Compound  Space group  Case  Functional  Remark  Result  measured
CsCl-type YRh  -  under 2 GPa  r2SCAN  -  V/N 19.6 Å^3/atom  YRh (Pm-3m) at ambient pressure: volume 19.77 Å³/atom (diffraction)
Zr<sub>2</sub>CrB<sub>2</sub>  P4/mbm, No. 127  ferromagnetic configuration  PBE  -  density of states within about 0.2 eV of the Fermi energy 0.733 states/eV per atom; spin polarization around the Fermi energy -47.34 %; maximum site-projected spin moment 0.975 Bohr magnetons  -
ordered In<sub>0.2</sub>Ga<sub>0.4</sub>Al<sub>0.4</sub>Sb  Imm2, No. 44  under 4 GPa  PBEsol  -  maximum first-shell Al–neighbour separation r<sub>max</sub> 2.617 Å; ΔV/V -6.535 %  -
Na<sub>3</sub>AuO  Pm-3m, No. 221  -  PBEsol  doubtful  static relative permittivity 11.9  -
CsCu<sub>2</sub>I<sub>3</sub>  Cmcm, No. 63  -  HSEsol  -  calculated band gap 3.33 eV  -
ordered In<sub>0.5</sub>Al<sub>0.5</sub>BN<sub>2</sub>  Pm, No. 6  (010) biaxial strain, ε<sub>∥</sub> = +3%, ε<sub>⊥</sub> = 0  PBE  -  E(ε) − E(0) 22.90 meV per atom; average in-plane stress (tensile positive) 11.54 GPa  -
NaScPBr  R3m, No. 160  -  PBE  -  theoretical density 3.114 g/cm^3; average nearest-neighbor distance ⟨d<sub>NN</sub>⟩ 2.749 Å; a-axis length 3.950 Å; lattice parameter c 21.17 Å; average distance from the Na site to its 6 nearest neighbors 3.022 Å  -
CdI2-type PtSe<sub>2</sub>  -  -  PBE+D3(BJ)  without LO-TO splitting  highest Γ-point phonon frequency 216 cm⁻¹  -
Cu4Al3  C2/m  -2% biaxial strain in the (001) plane  EAM (force field)  -  V/N 12.6 Å^3/atom  -
Mo<sub>3</sub>NbS<sub>8</sub>  P-6m2, No. 187  -  GFN1-xTB (tight binding)  doubtful: it relaxed to a cell whose proportions differ from the given one's by over 8%  density of states within about 0.4 eV of the Fermi energy 0.227 states/eV per atom  -
Ru<sub>4</sub>Fe<sub>2</sub>AlB<sub>2</sub>  P4/mmm, No. 123  -  PBE  -  net spin moment 0.00 μ_B/atom  -
NbAlMo  P3m1, No. 156  -  MACE-MPA-0 (machine-learned potential)  -  G<sub>H</sub> 55.42 GPa; modulus of elasticity (Hill average) 151.6 GPa; elastic stiffness coefficient c<sub>11</sub> 301.1 GPa; elastic stiffness coefficient c<sub>12</sub> 154.3 GPa; elastic stiffness coefficient c<sub>13</sub> 137.5 GPa; elastic stiffness coefficient c<sub>33</sub> 258.9 GPa  -